{"compound": "trigonal SnCdS₂", "space_group": "P3̄m1", "method": "DFT (PBEsol)", "energy of formation [eV per atom]": -0.45}
{"compound": "cubic InGe", "space_group": "Fd3̄m", "method": "hybrid DFT (HSE06)", "theoretical band gap [eV]": 0.00}
{"compound": "orthorhombic TiHfGaAl", "space_group": "Pmmm", "system": "same cell size and shape as TiNbGaAl", "method": "HISS", "theoretical band gap [eV]": 0.00}
{"compound": "tetragonal Y₂GaSi₂", "space_group": "P4/mbm", "method": "DFT (PBEsol)", "energy of formation [eV per atom]": -0.77}
{"compound": "monoclinic Mg₂ZnCdTe₄", "space_group": "Pm", "system": "+2.4% (001) biaxial strain", "method": "AM05", "energy relative to the unstrained cell [meV/atom]": 6.715, "mean in-plane stress, positive in tension [GPa]": 1.350}
{"compound": "cubic LiScAuGa", "space_group": "F4̄3m", "method": "RPA@r²SCAN", "energy of formation [eV per atom]": -0.63}
{"compound": "RbYSTe", "space_group": "R3m", "system": "on the lattice of CsYSTe", "method": "DFT (PBEsol)", "lowest optical phonon at the zone centre (negative if imaginary) [cm⁻¹]": 55.88, "mean electronic relative permittivity": 6.098, "long-wavelength refractive index (mean over directions)": 2.469, "birefringence (extraordinary less ordinary index)": -0.419}
{"compound": "rhombohedral SrBi₂ZrO₆", "space_group": "R3̄", "method": "DFT-LDA", "lowest optical phonon at the zone centre (negative if imaginary) [cm⁻¹]": 107.8}
{"compound": "B19′ NiTi", "system": "+1% strain applied along the [100] axis", "method": "PET-OMAD-S (machine-learned potential)", "lowest optical phonon at the zone centre (negative if imaginary) [cm⁻¹]": 148.9}
{"compound": "tetragonal Ti₃C₂N", "space_group": "I4/mmm", "method": "DFT (PBEsol)", "resistivity at 300 K [μΩ cm]": 13.9}
{"compound": "hexagonal KNbS₂", "space_group": "P6̄m2", "method": "PET-MAD-S 1.6 (machine-learned potential)", "shear modulus (Hill average) [GPa]": 47.07, "Young's modulus (Hill average) [GPa]": 116.7, "elastic constant C11 [GPa]": 142.1, "elastic constant C12 [GPa]": 50.47, "elastic constant C13 [GPa]": 30.69, "elastic constant C33 [GPa]": 163.3}
{"compound": "cubic antiperovskite Ca₃GeO", "system": "P = 4 GPa", "expt.": "Ca3GeO (Imma): optical gap = 0.8 eV (from a Tauc plot for a direct gap, at room temperature, by diffuse reflectance, on a pressed powder)", "method": "hybrid DFT (HSE06)", "theoretical band gap [eV]": 0.44}